r²SCAN gives InAu$_2$Tb (Fm-3m) a volume of 21.0 Å3/atom. Measurements on it find a volume of 20.65 Å³/atom (diffraction).
GGA-PBE gives TiAg$_2$Cs$_2$Te$_4$ (P4$_2$/mcm) a volume of 37.3 Å3/atom.
r2SCAN+rVV10 gives NbTa$_2$S$_2$ (Aem2) a volume of 18.3 Å3/atom.
GGA-PBEsol predicts that Ti6PtGe (Pm-3) has a volume of 15.4 Å3/atom.
r²SCAN gives vanadium(III) nitride (P6$_3$/mmc) a volume of 8.8 Å3/atom. As measured, VN (Fm-3m) has a volume of 8.77 Å³/atom (diffraction).
GGA-PBE predicts that Al$_{12}$Ta$_2$Ti$_3$Si$_3$ (I-4m2) (NM calculation) has a volume of 15.4 Å3/atom.
r2SCAN+D4 predicts that S$_2$Cl$_3$ (P-1) has a volume of 28.3 Å3/atom.
r2SCAN+U gives Ho2CoPa4O14 (C2) a volume of 12.6 Å3/atom.
GGA-PBE predicts that double perovskite MnNiTl$_2$O$_6$ has a volume of 11.3 Å3/atom.
r2SCAN+rVV10 gives delafossite AlAuO$_2$ (R-3m) a volume of 11.0 Å3/atom.
HSE gives Ca2BeF6 (C2) a volume of 12.5 Å3/atom.
r²SCAN predicts that Yb$_2$B$_3$ (Cmcm) (NM calculation) has a volume of 14.1 Å3/atom.